* Cd2Pt (space group Fm-3m, #225): PET-OMat-S (machine-learned potential) mean atomic volume 22.5 A^3/atom
* Co2OS (space group R-3m, #166), nonmagnetic calculation: DFT-PBEsol mean atomic volume 9.9 A^3/atom
* CuO (space group P63/mmc), at 2.5 GPa: AM05 mean atomic volume 11.4 A^3/atom; vs experimental value: CuO (C2/c) at ambient pressure: volume 10.13 Å³/atom (diffraction)
* ZrS2 (zirconium(IV) sulfide) (space group P6_3/mmc, #194): PBE+D3(BJ) mean atomic volume 21.6 A^3/atom
* HfSi (hafnium monosilicide) (space group Cmmm, #65): rSCAN mean atomic volume 17.5 A^3/atom; vs experimental value: HfSi (Pnma): volume 16.97 Å³/atom (diffraction)
* BaSrTi2O6 (BST 50/50) (space group R3m, #160): MACE-MPA-0 (machine-learned potential) mean atomic volume 12.9 A^3/atom
* SnPbAl12 (space group P4/mmm, #123), at a pressure of 6 GPa: MACE-MPA-0 (machine-learned potential) mean atomic volume 29.6 A^3/atom
* WSiC2 (space group P3m1, #156), under biaxial strain of +2.25% in the (0001) plane: DFT-PBE mean atomic volume 12.1 A^3/atom
* Nb3N5 (space group Cmcm, #63), under uniaxial strain of +3.6% in the [100] direction: CHGNet 0.3.0 (machine-learned potential) mean atomic volume 13.4 A^3/atom
* TiO2 (titania) (space group P3_221, #154): rigid-ion Morse (force field) mean atomic volume 19.2 A^3/atom; vs experimental value: TiO2 (P42/mnm): volume 10.39 Å³/atom (300 K, diffraction)
* WMoO5 (space group Cmmm, #65): PET-OMAD-S (machine-learned potential) mean atomic volume 17.5 A^3/atom
* ZrGe2SiO8 (space group Cmmm, #65), under biaxial strain of +1.6% in the (001) plane: PET-MAD-S 1.6+D3(BJ) (machine-learned potential) mean atomic volume 9.9 A^3/atom
* Zn2Co3O8 (space group P6_3mc, #186), under biaxial strain of -0.5% in the (0001) plane: DFT-PBEsol mean atomic volume 9.7 A^3/atom
* L21 InAg2La, under biaxial strain of +2.25% in the (110) plane: DFT-PBEsol mean atomic volume 22.9 A^3/atom; vs experimental value: unstrained InAg2La (Fm-3m): volume 22.90 Å³/atom (diffraction)
* Zn5MgO6 (space group Cm, #8), under biaxial strain of -0.8% in the (001) plane: SevenNet-l3i5 (machine-learned potential) mean atomic volume 12.3 A^3/atom
* geikielite (magnesium metatitanate) (space group R-3, #148), under uniaxial strain of -1% in the [11-20] direction: DFT-PBEsol mean atomic volume 10.2 A^3/atom; vs experimental value: unstrained MgTiO3 (R-3): volume 10.25 Å³/atom (diffraction)
* TaNbS5 (space group Pm): DFT-PBE mean atomic volume 24.7 A^3/atom
* Al4P2AsSb (space group Pmm2, #25), under uniaxial strain of -1.5% in the [001] direction: SevenNet-0 (machine-learned potential) mean atomic volume 23.2 A^3/atom
* HfCa4N4 (space group P-1, #2): DFT-PBEsol mean atomic volume 16.5 A^3/atom
* GaInTe2 (space group I222, #23), under biaxial strain of -4.5% in the (001) plane: DFT (r2SCAN) mean atomic volume 29.7 A^3/atom
* GaIn3O6 (space group R3, #146): PET-OMat-S+D3(BJ) (machine-learned potential) mean atomic volume 12.2 A^3/atom
* GaBAsP (space group R3m, #160), under uniaxial strain of -0.75% in the [1-100] direction: DFT (LDA) mean atomic volume 16.4 A^3/atom
* Na2CrI6O18 (space group P-1): PBE+U mean atomic volume 15.3 A^3/atom
* PdCu5Sn2 (space group Pm), -1% uniaxial strain along [100]: DFT (r2SCAN) mean atomic volume 14.4 A^3/atom